- HgGaF4 (space group P-1): r²SCAN+D3(BJ)+SOC cell volume per atom 14.1 Å3/atom
- AgAlSe₂ (space group R-3m): HSE a-axis lattice constant 3.748 Å, unit-cell parameter c 22.99 Å, density ρ 5.216 g/cm^3, average nearest-neighbor distance 2.498 Å [expt.: AgAlSe2 (chalcopyrite, I-42d): density = 5.07 g/cm³ (X-ray)]
- HfGeSi2O8 (space group Immm): HSE cell volume per atom 9.3 Å3/atom
- Fr₂CsCuF₆ (space group Fm-3m): PBEsol+SOC net spin moment 0.20 μB per atom
- AlIn3S4 (space group Pm-3m): GGA-PBEsol (remark: without LO-TO splitting) highest-frequency Γ mode without LO–TO splitting 243 cm-1
- wurtzite-derived Mg₂PN₃: DD-RSH-CAM calculated E_gap 6.07 eV [expt.: band gap = 5.3 eV (powder, N K-edge X-ray emission and absorption spectroscopy)]
- La₃InS (space group Pm-3m): DFT-LDA formation energy -0.97 eV per atom
- NbAu₄ (space group I4/m): PET-OMat-S (machine-learned potential) incompressibility 148 GPa
- Cd₅Se₄Te (space group C2/m): GGA-PBEsol cell volume per atom 23.4 Å3/atom
- MgCd₃S₄ (space group C2/m): GGA-PBEsol calculated min. direct gap 0.681 eV
- BiSAt (space group P21/m): PET-MAD-S 1.6+D3(BJ) (machine-learned potential) (remark: doubtful: it relaxed to a cell whose proportions differ from the given one's by over 8%) isotropic shear modulus μ (Hill approximation) 5.59 GPa, Young's modulus (Voigt–Reuss–Hill average) 14.93 GPa, ν_VRH 0.335, polycrystalline longitudinal sound velocity 1.787 km/s, transverse wave speed cT in a polycrystalline solid 0.890 km/s, Debye temperature (elastic) 90.56 K
- LiMoOsAl (space group F-43m), +2.4% biaxial strain in the (001) plane: GGA-PBEsol calculated E_gap 0.00 eV
- LiF₂ (space group P-1): r²SCAN εs 6.0
- SO₂ (space group Aea2), at 2 GPa: BEEF-vdW lowest zone-centre optic mode frequency (negative when imaginary) 65.99 cm-1
- Cd₂GaAl (space group C2/m): r²SCAN lowest zone-centre optic mode frequency (negative when imaginary) 33.50 cm-1
- ScHf₂B₆ (space group P6/mmm): PET-OMat-S (machine-learned potential) (remark: without LO-TO splitting) highest-frequency Γ mode without LO–TO splitting 793 cm-1